Simulation summary

formula  symmetry  system  functional  remark  result  expt.
Ag₂GeSeTe₂  #36  -  HISS+SOC  -  computed smallest valence-to-conduction band gap at the same k-point 0.775 eV  -
LiSc₂NbO₆  #146  -  MACE-MPA-0 (machine-learned potential)  -  bulk modulus K 92 GPa  -
Ba₂MgH₆  #225  -  DFT-HSE06  -  computed smallest valence-to-conduction band gap at the same k-point 3.384 eV  -
chalcopyrite ZnSiAs2  I-42d  -  DFT-PBEsol  -  atomic volume 21.4 Å^3/atom  -
CsNa₂BN₂  #139  -  DFT-PBEsol  -  static dielectric constant ε0 10.5  -
Ti₄N₃  #139  -  DFT-r2SCAN  -  near-Fermi-level density of states (DOS, window half-width ≈ 0.2 eV) 0.527 states/eV per atom  -
Ti2Al2CN  Imm2  -  MACE-MPA-0 (machine-learned potential)  -  E_f -0.60 eV/atom  -
Bi₂ScAlO₆  #146  +1.5% biaxial strain in the (0001) plane, other dimensions held  DFT (LDA)  -  computed smallest valence-to-conduction band gap at the same k-point 2.960 eV  -
Cd2Zn3  P-3m1  on the lattice of Au2Zn3  SOGGA  -  near-Fermi-level density of states (DOS, window half-width ≈ 0.2 eV) 0.229 states/eV per atom  -
rocksalt zirconium(III) nitride  -  -  DFT (LDA)  -  atomic volume 11.6 Å^3/atom  volume 11.99 Å³/atom (diffraction)
AgAl₃  #129  -  DFT-PBEsol  doubtful: the k-mesh, or the interpolation on it, may be too coarse  near-Fermi-level density of states (DOS, window half-width ≈ 0.2 eV) 0.312 states/eV per atom  -
C40 TaSi2  P6222  at 10 GPa  DFT-PBEsol  without LO-TO splitting  highest Γ-point phonon frequency 437 cm^-1  -
ordered Cd₀.₂₅Zn₀.₇₅Se  #160  +2.4% biaxial strain in the (11-20) plane, other dimensions held  PET-OMAD-S (machine-learned potential)  -  E_strained − E_unstrained 11.11 meV/atom; average in-plane stress (σxx + σyy)/2 (tensile > 0) 2.989 GPa  -
Si5Sn  I-4m2  -  vdW-DF3-opt2  doubtful: the gap is so narrow that the bands may be inverted  electron effective mass m* 0.29 m_0  -
Ta₆C₅  #12  -  r2SCAN+SOC  -  near-Fermi-level density of states (DOS, window half-width ≈ 0.4 eV) 0.310 states/eV per atom  -
HfWRuC  #187  -  WC  -  atomic volume 13.7 Å^3/atom  -
BiGaO₂S  #99  -  DFT (LDA)  doubtful: it includes the strain energy of another functional's geometry  E_f -1.51 eV/atom  -
rocksalt indium monophosphide  #225  -  DFT-r2SCAN  -  near-Fermi-level density of states (DOS, window half-width ≈ 0.2 eV) 0.506 states/eV per atom; mean Fermi speed 7.008 10⁵ m/s; G_Hill 42.05 GPa; VRH-averaged elastic modulus E 108.3 GPa; C11 165.2 GPa; C12 45.42 GPa  InP (F-43m): shear modulus 33 GPa, Young's modulus 86 GPa
potassium palladium(II) chloride  #123  -  DFT-PBEsol  doubtful  harmonic mean of the directional hole effective masses 2.564 m_0  -
ordered Mg₀.₅Cd₀.₅GeAs₂  #82  -  DFT-PBEsol  -  G_Hill 26.69 GPa; VRH-averaged elastic modulus E 69.53 GPa; C11 86.40 GPa; C12 46.34 GPa; C13 47.60 GPa  -
iron diboride  #59  on the lattice of RuB2  DFT-HSE06  -  near-Fermi-level density of states (DOS, window half-width ≈ 0.2 eV) 0.110 states/eV per atom  -
CdGaAlSeS₂Te  #1  -  HISS  -  lowest optical phonon frequency at Γ (imaginary shown as negative) 62.93 cm^-1  -
MgTaN₂  #141  -  SG4  -  computed bandgap 0.00 eV  -
MgRuGa  #47  -  LAK  -  computed bandgap 0.00 eV  -
BaIrZnIn  #160  -  PET-OMAD-S (machine-learned potential)  -  lowest optical phonon frequency at Γ (imaginary shown as negative) 59.61 cm^-1  -
ZnInGaTe₂S₂  #1  -  DD-r2SCANH  -  computed bandgap 2.26 eV  -
Ti₂Ga  #63  -  r2SCAN+SOC  -  computed bandgap 0.00 eV  -
LaPt₄Pd  #216  -  DFT-PBEsol  -  atomic volume 17.8 Å^3/atom  -
NbTiSb  #129  -  DFT-r2SCAN  -  atomic volume 19.0 Å^3/atom  -
VCu₃  #225  -  PBEsol+SOC  -  near-Fermi-level density of states (DOS, window half-width ≈ 0.2 eV) 0.557 states/eV per atom  -
K₂TlAsCl₆  #146  -  DFT-PBEsol  -  atomic volume 30.6 Å^3/atom  -
Na2Li2ZrO4  C2/m  -  MACE-MPA-0 (machine-learned potential)  -  G_Hill 36.32 GPa; VRH-averaged elastic modulus E 90.94 GPa; Poisson's ratio from the Hill-averaged bulk and shear moduli 0.252; longitudinal sound velocity vl (polycrystalline) 5.902 km s⁻¹; transverse acoustic velocity vT in polycrystalline form 3.398 km s⁻¹; Debye temperature derived from elastic moduli 482.6 K  -